TPSS gives wurtzite CdSe (P6$_{3}$mc, hexagonal) ([11-20]–[0001] shear strain: +2.25%) an electron band mass of 0.08 mₑ. In the lab, unstrained CdSe (P63mc) shows an electron mass of 0.13 m_e (at Γ).
GGA-PBEsol predicts that MnPt7 (I4/mmm) has an a-axis lattice constant of 3.890 Å, a cell parameter along the c axis of 15.60 Å, a ρ$_{calc}$ of 19.98 g/cc, a mean nearest-neighbor separation of 2.724 Å, a minimum distance from Mn to its nearest neighbors of 2.714 Å and a longest center-to-vertex distance in the Mn coordination polyhedron of 2.751 Å.
HSE06 predicts that BaRuO$_{4}$ (I4$_{1}$/a, tetragonal) (at the lattice parameters of CaRuO$_{4}$) has a calculated E$_{g}$ of 2.1 eV.
GGA-PBEsol gives Li$_{2}$I$_{3}$BrF$_{2}$ (I4mm, tetragonal) (remark: without LO-TO splitting) a highest phonon wavenumber at q = 0 (without LO–TO splitting) of 269 cm^-1.
HSE06 gives CoV$_{3}$P$_{4}$ (Pm, monoclinic) a V/N of 13 Å³/atom.
DD-RSH-CAM predicts that SrO2 (I4/mmm) has a calculated E$_{g}$ of 6.6 eV.
MACE-MPA-0 (machine-learned potential) predicts that ordered Ta$_{0.625}$Nb$_{0.375}$N (Amm2, orthorhombic) has a V/N of 11 Å³/atom.
optB88-vdW predicts that PtTa$_{2}$S$_{2}$Se$_{4}$ (P3m1, trigonal) (remark: doubtful: it includes the strain energy of another functional's geometry) has an E$_{form}$ of -0.6 eV atom⁻¹.
r²SCAN gives Lu$_{3}$ZnN (P4/mmm, tetragonal) a V/N of 19 Å³/atom.
r²SCAN gives CuBSi$_{4}$N$_{4}$ (P-43m, cubic) a calculated E$_{g}$ of 0.3 eV.
GGA-PBEsol predicts that CuAl$_{5}$Se$_{8}$ (F-43m, cubic) has an E$_{form}$ of -0.8 eV atom⁻¹.
GGA-PBEsol predicts that Ni$_{2}$CuAl$_{4}$ (R-3m, rhombohedral) has a V/N of 15 Å³/atom.
r²SCAN+rVV10 gives Mo$_{2}$CrRuN$_{4}$ (P3m1, trigonal) (P3m1 ordering, 9% unlike pairs) a V/N of 10 Å³/atom.
HSE06 predicts that AgPS (Pnma) has a calculated smallest direct gap of 1.033 eV.
GGA-PBEsol gives V$_{3}$Fe$_{2}$Co$_{3}$ (Pm, monoclinic) (remark: doubtful) a V/N of 11 Å³/atom.
r²SCAN gives NaAl$_{2}$S$_{3}$I (Cm, monoclinic) (remark: doubtful) a directional harmonic mean hole mass ⟨1/m$_{h}$*⟩⁻¹ of 0.767 mₑ.
AM05 gives Y$_{3}$In$_{3}$ZrTe$_{8}$ (R-3m, rhombohedral) (remark: doubtful: it includes the strain energy of another functional's geometry) an E$_{form}$ of -1.0 eV atom⁻¹.
r²SCAN gives SiO$_{2}$ (P2$_{1}$/c, monoclinic) (-3% equibiaxial strain in (001)) (remark: doubtful) a V/N of 15 Å³/atom. In experiments on unstrained SiO2 (P3121), the volume is 12.58 Å³/atom (diffraction).
r²SCAN+D3(BJ) gives ZrTaSnS$_{6}$ (Cm, monoclinic) an average DOS within approximately ±0.2 eV of the Fermi level of 0.248 states/eV per atom.
LAK gives Mo$_{2}$CoPtAl$_{8}$ (R3, rhombohedral) a calculated E$_{g}$ of 0.0 eV.
HSE06 predicts that Bi (I4/mmm, tetragonal) has a calculated E$_{g}$ of 0.0 eV. In experiments on Bi (phase not stated), the band gap is 0.8 eV (monolayer, planar honeycomb bonded to SiC(0001), topologically nontrivial gap).
HSE06 gives ordered Mg$_{0.75}$Zn$_{0.25}$O (Cmmm, orthorhombic) (at the lattice parameters of Mg$_{3}$MnO$_{4}$) a mean nearest-neighbor separation of 2.123 Å and a mean distance between the zinc site and the 6 closest atoms of 2.153 Å.
GGA-PBEsol predicts that a sheet of SnMgSSe (+1.5% biaxial strain in its plane) has a lowest ω$_{opt}$(Γ) (< 0 if imaginary) of 31.14 cm^-1.
HSE06 predicts that Pt$_{4}$S$_{6}$SeTe (P3m1, trigonal) (remark: doubtful) has a calculated smallest direct gap of 1.144 eV.
PET-OMat-S (machine-learned potential) predicts that Ni$_{2}$Cu$_{4}$Al (R3m, rhombohedral) (-1.6% equibiaxial strain in (0001)) has a V/N of 12 Å³/atom.
r²SCAN predicts that Ta2NbW2Al4 (C2/m) has an average DOS within approximately ±0.2 eV of the Fermi level of 0.445 states/eV per atom.
r²SCAN gives LaAu$_{2}$GaO$_{4}$ (C2/m, monoclinic) an electron band mass of 0.33 mₑ.
GGA-PBEsol gives MnIrPt$_{6}$ (I4/mmm, tetragonal) (-1.2% equibiaxial strain in (001)) a V/N of 15 Å³/atom.
r²SCAN gives Hg5ZnS2Te4 (P3m1) (+1% uniaxial strain along [1-100]) an average Poisson strain of -0.354 %.
GGA-PBEsol gives Al$_{2}$SnTe (I-42d, tetragonal) an elastic stiffness constant C$_{13}$ of 34.19 GPa, an elastic stiffness constant C$_{33}$ of 67.84 GPa, an elastic stiffness constant C$_{44}$ of 29.23 GPa, a Poisson's ratio from the Hill-averaged bulk and shear moduli of 0.282, a longitudinal sound velocity v$_{l}$ (polycrystalline) of 4.286 km/s and a polycrystalline transverse sound velocity of 2.360 km/s.
r²SCAN predicts that Al3CeFe2 (P6/mmm, No. 191) (remark: doubtful) has a V/N of 17 Å³/atom.
r²SCAN+D3(BJ) gives HfTiVS$_{6}$ (P312, trigonal) a spin polarization P close to the Fermi level of 92.30 % and a highest spin magnetic moment among all atomic sites of 1.188 Bohr magnetons.